Calculated properties

TiTaC (space group R3m), Zr substituting for Ta (site 1 of 2), site fraction 1/8 by r2SCAN-L (remark: doubtful: it includes the strain energy of another functional's geometry) → substitution energy -0.07 eV
BaMgBiH (space group P3m1) by r2SCAN → theoretical band gap 1.89 eV
Sr2Ir4AlGe3 (space group P-4m2) by HSE06 → density of states within about 0.4 eV of the Fermi level 0.342 states/eV per atom
germanium diiodide (space group R-3m), 2D sheet, 1 layer thick by rVV10 → ionization energy 6.09 eV
gold(III) phosphate (space group C2/c) by N12 (remark: doubtful: it relaxed to a cell whose proportions differ from the given one's by over 8%) → mean electron mass 5.78 m_e
γ-Sr2GeSe4, Cl substituting for Se (3-fold site), site fraction 1/16 by LDA (remark: doubtful: it includes the strain energy of another functional's geometry) → substitution energy -0.33 eV
V8Cr(101) surface (space group I4/mmm), 11.1 Å thick by HISS → density of states within about 0.2 eV of the Fermi level 0.897 states/eV per atom
CaGa3Al (space group I4mm), Ge substituting for Al, site fraction 1/9 by PET-OMAD-S (machine-learned potential) → substitution energy 0.01 eV
CrGa3 (space group P42/mnm), neutral Ga vacancy (2-fold site), 32-atom supercell, Ga-rich conditions by PBEsol (remark: doubtful) → defect formation energy 2.35 eV
La2Zn6Ge3(10-10) surface (space group P-62m), 19.7 Å thick by MACE-MPA-0 (machine-learned potential) → surface energy 0.91 J/m2
Ta4GaC3 (space group P63/mmc) by HSE06 → density of states within about 0.4 eV of the Fermi level 0.259 states/eV per atom, shear modulus (Hill average) 161.4 GPa, Young's modulus (Hill average) 401.0 GPa, elastic constant C11 476.7 GPa, elastic constant C12 169.0 GPa, elastic constant C13 164.9 GPa
NiCu7Zn4 (space group P-1), Au substituting for Cu (next to 7 Cu, 2 Ni and 3 Zn), 1 in 14 by r2SCAN → lattice constant a 4.523 Å, lattice constant b 5.154 Å, lattice constant c 6.818 Å, mean distance from the doped site to its 12 nearest neighbours 2.635 Å, change in volume per atom 2.418 %
cubic barium stannate by optB88-vdW → shear modulus (Hill average) 91.52 GPa, Young's modulus (Hill average) 220.8 GPa, Poisson's ratio (Hill average) 0.206, longitudinal speed of sound in a polycrystal 6.036 km/s, transverse speed of sound in a polycrystal 3.673 km/s, elastic Debye temperature 491.1 K; vs experiment: shear modulus 99.9 GPa (cubic, ceramic), Young's modulus 244 GPa (powder, ultrasonic pulse-echo), Poisson's ratio 0.22 (ceramic, 298 K, 95% dense, derived from measured E and G), longitudinal speed of sound 6.37 km/s (at 95% of full density, at room temperature, by ultrasonic pulse-echo, on a polycrystal), transverse speed of sound 3333 m/s (cubic, single crystal, 298 K, flux-grown), Debye temperature 522 K (polycrystal, 95% dense, from elastic constants, ultrasonic pulse-echo sound speeds)
HfSn3S6Se2 (space group C2/m), neutral S antisite on the Se site, supercell of 24 atoms by DD-r2SCANH → theoretical widest gap near the Fermi level 1.506 eV, theoretical gap between filled and empty levels 1.506 eV
Pb6S2Se3Te (space group Pm), Ag substituting for Pb (site 5 of 6), 1 in 12 by HSE06 → theoretical widest gap near the Fermi level 0.800 eV, theoretical gap between filled and empty levels 0.000 eV
SmZn2Al2 (space group I4/mmm), neutral Al-on-Sm antisite, 25-atom cell by r2SCAN (remark: not the ground state) → density of states within about 0.4 eV of the Fermi level 0.827 states/eV per atom, spin polarisation near the Fermi level 58.33 %, net spin moment of the cell 22.95 μB, largest spin moment on one atom 5.617 μB
Ga2Al3Sb5(100) surface (space group I-4m2), 4.3 Å thick by LDA → ionization energy 5.21 eV
silica (space group P6322), Na substituting for Si, site fraction 1/12 by HSE06 (remark: doubtful: it includes the strain energy of another functional's geometry) → substitution energy 12.16 eV
Pd3Se2(100) surface (space group Cmcm), 7.1 Å thick by PBEsol → surface energy 0.71 J/m2
Ge2SeTe (space group R3m) by HSE06 → theoretical band gap 0.77 eV
V6TeSe (space group Pm-3) by HSEsol (remark: doubtful: it includes the strain energy of another functional's geometry) → energy of mixing from V3Te and V3Se in the Pm-3n structure 25.46 meV/atom
La2AlSi(100) surface (space group P21/m), 11.7 Å thick by r2SCAN → mean distance to the nearest neighbour 2.879 Å, distance between the film's outermost nuclei 9.765 Å, shortest distance between two atoms 2.579 Å
Ba2Ag3In6(10-10) surface (space group P-62m), 7.4 Å thick by HSE06 (remark: doubtful: it includes the strain energy of another functional's geometry) → surface energy 0.62 J/m2
Ag2CdGeSe3Te(010) surface (space group Cm), 12.6 Å thick by HSE06 → theoretical smallest direct gap 1.626 eV